DFT results

[DFT-LDA] tetragonal barium titanate: calculated energy gap = 1.73 eV; vs measured: band gap = 3.3 eV (perovskite, approximate)
[PBE0@PBE] alpha-germanium telluride (space group R3m, #160): calculated energy gap = 1.36 eV; vs measured: optical gap = 0.5 eV
[HSE06@PBE] Na6AgAuO2 (sodium silver gold oxide) (space group Fm-3m, #225): calculated energy gap = 1.21 eV
[HSE06@PBE] Si3Ge2Sn (space group P3m1): calculated energy gap = 0.78 eV
[DFT (PBE)] YAlO3 (space group R-3c), (11-20) surface, 5.3 Å film: calculated energy gap = 3.92 eV
[HSE06@PBE] (100)-oriented ordered Sn0.5Si0.5O2 surface (space group P-421m, #113), 8.9 Å thick layer: calculated energy gap = 3.76 eV
[WC] TaNbO5 (tantalum niobium oxide) (space group Pmc21, #26): calculated energy gap = 2.72 eV
[HSE06@PBE] Si3H, 2D slab: calculated energy gap = 1.49 eV
[HSE06@PBE] GeSb2SeTe3 (space group Cm), sheet, 1 layer: calculated energy gap = 0.51 eV
[HSE06@PBE] CdH2O2 (space group P-3m1, #164), 2D slab, 3-layer slab: calculated energy gap = 3.51 eV; vs measured: CdH2O2 (P-3m1): band gap = 4.45 eV (nanostructure, 40 nm, optical absorption)
[DFT (r2SCAN)] SrAgNiAs2 (strontium silver nickel arsenide) (space group I-4m2, #119), (100) surface, 8.5 Å thick layer: calculated energy gap = 0.00 eV
[DFT (PBE)] rock-salt SnSe (space group Fm-3m), (110) surface, 10.5 Å film: calculated energy gap = 0.00 eV; vs measured: bulk SnSe (orthorhombic Pnma layered): band gap = 0.94 eV (powder, 300 K, diffuse reflectance)
[HSE06@PBE] (0001)-oriented corundum-type indium oxide surface (space group R-3c, #167), 9.8 Å thick layer: calculated energy gap = 2.64 eV; vs measured: bulk In2O3 (corundum type, R-3c): band gap = 3.0 eV (approximate)
[DFT (r2SCAN)] PtGe (platinum monogermanide), thin film exposing the (010) face, t ≈ 7 Å, outermost Pt atoms replaced with Pd: calculated energy gap = 0.00 eV
[rSCAN] GaTe (gallium telluride) (space group R3m, #160), 2D slab, 2-layer slab: calculated energy gap = 1.27 eV; vs measured: GaTe (C2/m): band gap = 1.67 eV (nanostructure, 4 layers, room-temperature photoluminescence peak)
[PBE+rVV10L] WRuN (space group P4/nmm): calculated energy gap = 0.00 eV
[HSE06@PBE] (110)-oriented β-platinum(II) iodide surface, 10.3 Å thick layer: calculated energy gap = 0.99 eV
[MS2] TiSe2 (titanium diselenide), 2D slab: calculated energy gap = 0.00 eV
[HSE06@PBE] argutite (germanium dioxide): calculated energy gap = 3.43 eV; vs measured: optical gap = 5.35 eV (rutile, direct-allowed transition)
[revPBE] Hf2ZrSnSe8 (hafnium zirconium tin selenide), 2D slab: calculated energy gap = 0.00 eV
[DFT (PBEsol)] SnSi2Ge3 (space group I-4m2), (100) surface, 6.1 Å film, hydrogen-capped: calculated energy gap = 0.98 eV
[HSE06@PBE] SnGeSb4Se8 (space group Cm, #8), 2D slab, 1L (remark: doubtful: the step to a band edge, which was taken from another method's bands, may not hold here): calculated energy gap = 0.24 eV
[HSE06@PBE] demicheleite-(I) (bismuth sulfoiodide) (space group Pnma, #62), (010) surface, 6.2 Å thick layer: calculated energy gap = 2.34 eV; vs measured: bulk BiSI (Pnma): optical gap = 1.56 eV (light polarised E parallel to c)
[HSE06@PBE] LiAlBr4 (lithium tetrabromoaluminate) (space group Cmmm, #65), (100) surface, 16.8 Å thick layer: calculated energy gap = 1.99 eV